With PBEsol, we obtain for LuRu2Si2 (space group I4/mmm, no. 139) (at the lattice parameters of LaRu2Si2) an average distance from each atom to its closest neighbor of 2.561 Å and a ⟨d⟩ from the Lu site to its 18 NNs of 3.282 Å. With r²SCAN, we obtain for hexagonal close-packed lead a lattice parameter a of 3.483 Å, a lattice parameter c of 5.922 Å, a crystal density of 11.06 g/cc and an average distance from each atom to its closest neighbor of 3.483 Å. As measured, Pb (P63/mmc) has a = 3.48, c = 5.59 Å (diffraction). As measured, Pb (Fm-3m) has a density of 11400 kg/m³, or 11.4 g/cm³ (annealed). With PET-OMAD-S (machine-learned potential), we obtain for SrCa2NBi (space group P4/mmm) (remark: doubtful: the cell and its end members may not have kept one structure) a mixing enthalpy with respect to Pm-3m Ca3NBi and Pm-3m Sr3NBi of 16.73 meV/atom. Calculations on zinc-blende GaP (space group F-43m) (at 2 GPa) with PBE yield a calculated smallest valence-to-conduction band gap at the same k-point of 1.680 eV. As measured, GaP (F-43m) at ambient pressure has a smallest direct gap of 2.76 eV (E0 transition).